[DFT-PBE] Al2 In1 N6 Sc2 Y1 (No. 1), neutral In-on-Sc antisite defect (InSc) (site 1 of 2), supercell size: 36 atoms, reference: pure elements: ΔEf = 3.6 eV
[DFT-r2SCAN] Fe1 H2 Ti1 (No. 65), Al atom occupying a Fe lattice site (AlFe), 25% Al substitution (remark: doubtful): N(E) within ~0.4 eV of EF = 0.399 states/eV per atom, near-EF spin polarization = -2.64 %, net magnetic moment of the simulation cell (spin only) = 1.923 μ_B, maximum local spin moment = 2.136 μ_B
[DFT-r2SCAN] B1 Ga2 P3 (No. 6), In atom occupying a Ga lattice site (InGa) (site 4 of 4), site fraction 1/8 (remark: doubtful: it includes the strain energy of another functional's geometry): substitution energy = 1.2 eV
[PBEsol+D3(BJ)] 4H-lead iodide, two-dimensional crystal, 1 ML: directionally averaged hole effective mass (harmonic mean) = 1.326 m_e
[DFT-PBEsol] (11-20) Al1 N2 Nb1 surface (No. 164), d_slab = 7.2 Å: N(E) within ~0.2 eV of EF = 0.333 states/eV per atom
[DFT-PBEsol] boron thiophosphate (No. 82), Hg atom occupying a B lattice site (HgB), site fraction 1/5: substitution energy = 2.3 eV
[DFT (LDA)] Hg1 Mn1 O3 (No. 221), neutral Hg-on-Mn antisite defect (HgMn), supercell size: 40 atoms, reference: pure elements (remark: doubtful: it includes the strain energy of another functional's geometry): ΔEf = 6.9 eV
[DFT (LDA)] I-copper tungsten sulfide, two-dimensional crystal, 1 ML: ionization energy = 5.9 eV
[SevenNet-0 (machine-learned potential)] Ga4AlP2N3 (Cm): B0 = 75 GPa
[DFT (LDA)] AlB3P2Sb2 (Cmm2), Si substituting for P, 1 in 8: N(E) within ~0.4 eV of EF = 0.123 states/eV per atom
[DFT-PBEsol] (110) Fe1 Ru1 Sc1 Ta1 surface (No. 99), d_slab = 8.7 Å: mean nearest-neighbour distance = 2.548 Å, extent of the slab's atomic coordinates along the surface normal = 6.968 Å, shortest interatomic distance d_min = 2.424 Å
[DFT-PBE] Cd2 S1 Se2 Te1 Zn2 (No. 25): ΔE_mix vs. Pmm2 Cd4Se2STe and Pmm2 Zn4Se2STe = 16.93 meV/atom
[rVV10] ScS, (110) film, about 9 Å thick, with La for the outermost Sc: work function = 3.0 eV
[MACE-MPA-0+D3(BJ) (machine-learned potential)] Al3 In3 O12 W1 (No. 146): highest Γ-point phonon frequency of the simulation cell = 857.6 1/cm, ΔE_mix vs. R-3 Al6WO12 and R-3 In6WO12 = 66.44 meV/atom
[PET-OMat-S (machine-learned potential)] Cr1 Se2 Ti1 (No. 164): wavenumber of the lowest-lying optical phonon at the Brillouin zone centre (negative if imaginary) = 158.9 1/cm
[HSE06@PBE] CsRbCl2 (P4/mmm), (110) surface, 13.5 Å film: computed lowest direct band-gap energy E_dir = 5.835 eV
[PBEsol+D3(BJ)] (11-20) C1 S1 Si1 Zn1 surface (No. 160), d_slab = 8.2 Å (remark: doubtful: it includes the strain energy of another functional's geometry): surface energy per unit area = 1.5 J/m^2
[PET-MAD-S 1.6 (machine-learned potential)] cadmium thiogallate (No. 40): volume per atom = 23 Å³ per atom [measured: CdGa2S4 (I-4): volume 22.37 Å³/atom (diffraction)]
[DFT (LDA)] WMoTe4 (Pm), sheet, 2 layers: work function = 4.7 eV
[DFT-r2SCAN] S3 Sb1 Tl3 (No. 160), Te atom occupying a S lattice site (TeS), site fraction 1/12: a-axis length = 9.781 Å, c lattice constant = 7.562 Å, ⟨dNN⟩ at the dopant site = 2.811 Å, atomic volume change ΔΩ/Ω0 = 2.700 %
[MACE-MPA-0 (machine-learned potential)] Ni3 Pd1 (No. 47): formation energy = 0.0 eV atom⁻¹
[DFT-r2SCAN] As4 Ga3 In1 (No. 215), neutral As self-interstitial (As_i), supercell size: 32 atoms, reference: pure elements: ΔEf = 3.3 eV
[DFT-PBEsol] (11-20) Al4 Cu1 Ru1 surface (No. 166), d_slab = 6.1 Å: surface energy per unit area = 1.5 J/m^2
[DFT-PBEsol] Al4 Ga3 In1 N8 (No. 6): a-axis length = 5.526 Å, unit-cell edge length b = 3.186 Å, c lattice constant = 10.34 Å
[BLYP] (010) Ge2 Ni1 Pd1 surface (No. 26), d_slab = 6.0 Å: work function = 4.0 eV
[DFT-r2SCAN] (10-10) Al2 Ga3 In1 Sb6 surface (No. 157), d_slab = 13.1 Å: electron affinity (EA) = 3.9 eV
[DFT-PBEsol] (100) hafnium silicate surface (No. 31), d_slab = 8.9 Å (remark: doubtful): surface energy per unit area = 1.0 J/m^2
[MACE-MPA-0 (machine-learned potential)] (11-20) S1 Te2 V2 surface (No. 187), d_slab = 7.5 Å: surface energy per unit area = 0.2 J/m^2
[DFT-r2SCAN] Ir1 Mo4 Nb2 Pt1 (No. 6), neutral Mo-on-Nb antisite defect (MoNb) (site 2 of 2), supercell size: 32 atoms, reference: pure elements: ΔEf = 0.6 eV
[DFT (LDA)] Ag2 Mg1 (No. 71), Cu atom occupying a Mg lattice site (CuMg), site fraction 1/9: substitution energy = 0.9 eV
[DFT-PBEsol] Hg1 O8 S1 Se1 Zn1 (No. 6), neutral missing O atom (VO) (site 6 of 6), supercell size: 24 atoms, reference: pure elements: ΔEf = 1.0 eV
[DFT-r2SCAN] Ge4 Si2 Ti2 W1 (No. 5): N(E) within ~0.4 eV of EF = 0.305 states/eV per atom, ΔE_mix vs. C222 Ti2WGe6 and C222 Ti2WSi6 = 24.61 meV/atom